r2SCAN run on TaSbAs in C2/m finished: crystal density = 10.31 g/cm^3, E_coh per atom = 4.78 eV/atom, N(EF) = 0.151 per eV per atom
r2SCAN run on Lu3Mn2Si3 in Cmcm finished: crystal density = 8.14 g/cm^3, energy above the convex hull of competing phases = -4 meV atom⁻¹, E_coh per atom = 4.90 eV/atom, N(EF) = 0.58 per eV per atom
r2SCAN run on K4GeO3(NH2)2 in P21/c finished: B0 = 27 GPa
r2SCAN run on CaSc2Ni in Cmcm (remark: the magnetic order is undecided) finished: maximum atomic magnetic moment μ_max = 0.08 μ_B, μ_0M_s = 0.01 T, magnitude of the spin polarisation of the Fermi-level density of states = 3 %
r2SCAN run on Ru8Si7As in Pm-3m finished: crystal density = 8.89 g/cm^3, energy above the convex hull of competing phases = 83 meV atom⁻¹, E_coh per atom = 5.91 eV/atom, N(EF) = 0.15 per eV per atom
r2SCAN+DMFT at 600 K with a fixed double counting run on VMn3 in Immm, double counting: fixed, bands: r2scan, kelvin: 600 finished: magnetic-ion share of the DMFT DOS at the gap edge where that share is smaller (0 if gapless or if a wide band sets the gap) = 0.00 %
r2SCAN run on BaCuGaP2 in Imma finished: ΔHf = -0.7 eV/atom
r2SCAN run on Pd5Ag2Si3 in Pmc21 finished: volume = 15 A^3/atom
r2SCAN+U run on MnTcO3(11-23) in R3c (remark: may be polar) finished: surface energy γ = 1.6 J/m²
r2SCAN run on SrCr2O4 in Pmmn finished: net spin moment = 0.0 μB/atom
r2SCAN run on Cr3ZnN(210) in P-4m2 finished: surface energy γ = 2.1 J/m²
a learned potential, on a structure that it relaxed and DFT didn't run on AlV14N15 in R-3m, partner: sapphire(0001), face: (0 0 1) finished: Wad on sapphire(0001) (relaxed and evaluated with an ML potential, no DFT relaxation) = 3.95 J/m², Wad/W_coh on α-Al2O3(0001) (MLIP, geometry optimized with the MLIP rather than DFT) = 0.44, interfacial energy with sapphire(0001) (MLIP, on the MLIP-relaxed structure, no DFT relaxation) = 2.51 J/m²
r2SCAN+rVV10 run on BaHgIn2Te4 in P4/nbm finished: net spin moment = 0.0 μB/atom
r2SCAN+rVV10 run on RuNbO5 in P21/c finished: calculated VBM–CBM gap = 0.2 eV
r2SCAN run on Mn in P4132 finished: shear modulus of elasticity = 71 GPa, elastic modulus = 158 GPa [experiment: Mn (complex cubic, I-43m): shear modulus 82.6 GPa (polycrystal); Mn (α, complex cubic, I-43m): Young's modulus 200 GPa]
r2SCAN run on RbAgSnBi2 in P-3m1 finished: ΔHf = -0.2 eV/atom
r2SCAN run on ZrTcBN in Cmcm finished: ΔHf = -1.2 eV/atom
HSE06 run on BaYO(BO3) in P21/c finished: volume = 14 A^3/atom
r2SCAN run on delafossite AgAlO2 in R-3m finished: shear modulus of elasticity = 63 GPa, elastic modulus = 169 GPa
PBEsol+DMFT at 600 K with a fixed double counting run on Mn2GaC in P63/mmc, double counting: fixed, bands: pbesol, kelvin: 600 finished: magnetic-ion share of the DMFT DOS at the gap edge where that share is smaller (0 if gapless or if a wide band sets the gap) = 0.00 %
r2SCAN run on LaNiO3(10-14) in R-3c finished: vacuum work function = 5.6 eV
r2SCAN+rVV10 run on HgTe(01-12) in P-3m1 (remark: perhaps lowered by a distortion) finished: surface energy γ = 0.2 J/m²
r2SCAN run on La2ScGa6 in P-6m2 finished: net spin moment = 0.0 μB/atom
r2SCAN run on Zr6SnSi2 in P-6 finished: net spin moment = 0.0 μB/atom
r2SCAN run on YFeC in Pnma finished: B0 = 122 GPa
r2SCAN+rVV10 run on CuInGe2P4 in I-4 finished: net spin moment = 0.0 μB/atom
r2SCAN run on V2Fe2C in P4/nmm finished: crystal density = 6.81 g/cm^3, energy above the convex hull of competing phases = 93 meV atom⁻¹, E_coh per atom = 5.53 eV/atom, N(EF) = 0.52 per eV per atom
r2SCAN run on SrYO2 in Pca21 finished: volume = 21 A^3/atom
HSE06 with spin-orbit coupling run on Pd3Si2S6 in R-3m finished: ΔEg (smallest vertical gap minus band gap, HSE06 with SOC) = 0.00 eV, HSE06 band gap reduction due to spin-orbit coupling = 0.00 eV
the RPA on formation and cohesion (on r2SCAN's orbitals) run on CsCl-type PdIn (remark: from fcc In) finished: RPA-calculated E_form = -0.59 eV/atom [experiment: formation enthalpy -122.8 kJ/mol, or -0.6364 eV/atom (powder, 320 K, liquid-tin solution calorimetry)]
PET-OMat, by classical dynamics run on Co2Rh4Be3Al2 in I4/mmm, temperature: 1600 finished: average linear CTE (300–1600 K, MD with a universal MLIP) = 13.1 ppm/K
r2SCAN run on KLiMn5Cu2As5 in P4/nmm finished: crystal density = 5.09 g/cm^3, energy above the convex hull of competing phases = 35 meV atom⁻¹, E_coh per atom = 3.37 eV/atom, N(EF) = 0.21 per eV per atom